Crystal & Space group & System & Method & Result & expt. \\
\hline
Cs$_2$KSc$_3$Hf$_2$S$_{10}$ & Cm & - & r2SCAN+rVV10 & volume 27 Å³ per atom & - \\
MgBiSb2 & P4/mmm & - & r2SCAN+rVV10 & net magnetic moment 0.0 μB per atom & - \\
antifluorite Rb$_2$O & - & - & r2SCAN+rVV10 & volume 25 Å³ per atom & volume 25.52 Å³/atom (diffraction) \\
Sr$_2$Mg$_2$Rh & P2$_1$/m & wavelength: 633, thickness: 10 & DFT (PBEsol) & least plasma energy over polarisations 2.42 eV; ratio of the second-greatest to the greatest of the three principal plasma energies 0.82; reflectance at 633 nm 58 %; plasmonic quality −ε1/ε2 at 633 nm 0.62; lightness L* 80; redness a* -1 & - \\
monoclinic CoAs$_2$ & - & temperature: 300 & Boltzmann equation in PET-MAD, on a structure that the potential relaxed and DFT didn't & mean lattice thermal conductivity at 300 K by the Boltzmann equation in a learned potential 24.43 W/(m K); lattice thermal conductivity in its best direction at 300 K by the Boltzmann equation in a learned potential 28.27 W/(m K); lattice thermal conductivity in its worst direction at 300 K by the Boltzmann equation in a learned potential 18.17 W/(m K); ratio of the best direction's lattice thermal conductivity to the worst's at 300 K by the Boltzmann equation in a learned potential 1.56; mean lattice thermal conductivity with one isotope of each element at 300 K by the Boltzmann equation in a learned potential 24.43 W/(m K); mean width of the phonons, as a share of their frequency, at 300 K by the Boltzmann equation in a learned potential 0.3 % & thermal conductivity 11.7 W/(m K) (polycrystal, 300 K, total thermal conductivity) \\
SrH$_2$ & P4/nmm & temperature: 300, doping: 20 & a constant relaxation time in r2SCAN with spin-orbit coupling & Seebeck coefficient with 10²⁰ electrons per cm³ at 300 K from the bands alone -147 μV/K; Seebeck coefficient with 10²⁰ holes per cm³ at 300 K from the bands alone 163 μV/K & - \\
NaPa3O8 & C2/m & - & r2SCAN meta-GGA & electronic permittivity by r2SCAN 5.22 & - \\
NaOH & R3m & - & r2SCAN meta-GGA & net magnetic moment 0.0 μB per atom & - \\
BeF2 & P1 & - & r2SCAN+rVV10 & lowest optical vibration at Γ 34 cm⁻¹; highest vibration at Γ, with the longitudinal shift 984 cm⁻¹ & - \\
TaNF & Pmmn & - & r2SCAN+rVV10 & least plasma energy over polarisations 0.72 eV; share of sunlight that a flat surface absorbs 54 %; plasmonic quality −ε1/ε2 at 633 nm 2.48; reflectance at 633 nm 39 % & - \\
ScPd2Be2Al & Cmmm & - & r2SCAN meta-GGA & logarithmic mean energy of the phonons that couple in r2SCAN 20.7 meV; London penetration depth without defects in r2SCAN 44 nm; coherence length without defects in r2SCAN 86 nm; spread of the superconducting gap over the Fermi surface in r2SCAN 85 %; product of λ and the phonons' mean square energy in r2SCAN 469 meV² & - \\
ordered BaGe$_{2.5}$Si$_{1.5}$O$_9$ & P-6 & - & HSE06 hybrid DFT & calculated band gap 5.4 eV & - \\